Computed values

NiMn2O4 [Cmc21] / r2SCAN+U / V/N 9.6 Å3/atom [lab value: NiMn2O4 (Fd-3m): volume 10.77 Å³/atom (diffraction)]